Calculated properties

## GaHgZr (space group Cmmm)
DFT (r2SCAN) results
formation enthalpy: -0.39 eV atom⁻¹

## Re<sub>4</sub>VN<sub>3</sub> (space group P-6m2)
DFT (r2SCAN) results
formation enthalpy: -0.40 eV atom⁻¹

## CrLiNaO<sub>4</sub> (space group I-4)
DFT-PBE results
formation enthalpy: -2.00 eV atom⁻¹

## NbI<sub>4</sub> (space group Cmc2<sub>1</sub>)
r2SCAN+D4 results
formation enthalpy: -0.58 eV atom⁻¹
observed: formation enthalpy -260 kJ/mol

## PdKRbI<sub>6</sub> (space group F-43m)
HSEsol results
formation enthalpy: -0.84 eV atom⁻¹

## V<sub>2</sub>SrO<sub>6</sub> (space group C2/m)
DFT (r2SCAN) results
formation enthalpy: -2.81 eV atom⁻¹

## Li2Ca (space group Fddd)
DFT (r2SCAN) results
formation enthalpy: 0.04 eV atom⁻¹
observed: Li2Ca (P63/mmc): formation enthalpy -8.099 kJ/mol, or -0.02798 eV/atom (solution calorimetry in liquid Al)

## RbNa2CrO4 (space group I-42m)
r2SCAN+U results
formation enthalpy: -1.98 eV atom⁻¹

## NaMgMn(PO4)2 (space group Cm)
r2SCAN+U results
formation enthalpy: -2.55 eV atom⁻¹

## Li4Fe5MoO10 (space group P1)
DFT (r2SCAN) results
formation enthalpy: -1.79 eV atom⁻¹

## Mg3AsP (space group P-3m1)
DFT (r2SCAN) results
formation enthalpy: -0.77 eV atom⁻¹

## CuNi2O3 (space group C2/m)
DFT (r2SCAN) results
formation enthalpy: -1.01 eV atom⁻¹

## TlC<sub>4</sub>N<sub>3</sub> (space group P-1)
DFT (r2SCAN) results
formation enthalpy: 0.38 eV atom⁻¹

## MnTl<sub>2</sub>KCl<sub>5</sub> (space group P4/mmm)
r2SCAN+rVV10 results
formation enthalpy: -1.59 eV atom⁻¹

## BeTa<sub>4</sub>B (space group P4/nbm)
DFT (r2SCAN) results
formation enthalpy: -0.40 eV atom⁻¹

## LuBi2O4I (space group P4/mmm)
optB86b-vdW results
formation enthalpy: -2.03 eV atom⁻¹

## TlF<sub>3</sub> (space group Im-3), non-spin-polarized
DFT-PBE results
formation enthalpy: -1.76 eV atom⁻¹
observed: TlF3 (Pnma): formation enthalpy -573.2 kJ/mol (298 K)

## Ga<sub>2</sub>MnLiO<sub>5</sub> (space group C2/m)
r2SCAN+U results
formation enthalpy: -2.16 eV atom⁻¹

## V<sub>2</sub>B<sub>2</sub>As (space group R-3m)
DFT-PBE results
formation enthalpy: -0.56 eV atom⁻¹

## In<sub>2</sub>Li<sub>2</sub>GeSe<sub>6</sub> (space group Cc)
r2SCAN+rVV10 results
formation enthalpy: -0.82 eV atom⁻¹

## TaI3Br (space group C2/m)
r2SCAN+rVV10 results
formation enthalpy: -0.66 eV atom⁻¹

## MnNiSbO<sub>6</sub> (space group C2/m)
DFT (r2SCAN) results
formation enthalpy: -1.52 eV atom⁻¹

## Ga<sub>2</sub>SrSe<sub>4</sub> (space group Cc)
r2SCAN+D3 results
formation enthalpy: -1.20 eV atom⁻¹

## Ir<sub>3</sub>H<sub>8</sub> (space group Pm-3m)
DFT (r2SCAN) results
formation enthalpy: 0.20 eV atom⁻¹

## MnF<sub>3</sub> (space group P6/m)
r2SCAN+U results
formation enthalpy: -2.76 eV atom⁻¹
observed: MnF3 (C2/c): formation enthalpy -1071.1 kJ/mol, or -2.7753 eV/atom (298 K)

## WTiBaO<sub>6</sub> (space group P312)
DFT (r2SCAN) results
formation enthalpy: -2.99 eV atom⁻¹

## Ta<sub>2</sub>LiNaO<sub>6</sub> (space group R3)
DFT (r2SCAN) results
formation enthalpy: -2.90 eV atom⁻¹

## Bi<sub>4</sub>Cd<sub>3</sub>Ba<sub>2</sub> (space group Cmce)
DFT (r2SCAN) results
formation enthalpy: -0.59 eV atom⁻¹

## Be2MgBP3O12 (space group C2)
hybrid DFT (HSE06) results
formation enthalpy: -2.55 eV atom⁻¹

## GdSbO<sub>4</sub> (space group I4<sub>1</sub>/a)
DFT (r2SCAN) results
formation enthalpy: -2.52 eV atom⁻¹

## InLiSiTe<sub>4</sub> (space group I-4)
DFT (r2SCAN) results
formation enthalpy: -0.48 eV atom⁻¹

## SrNi3O6 (space group Cmcm)
DFT (r2SCAN) results
formation enthalpy: -1.51 eV atom⁻¹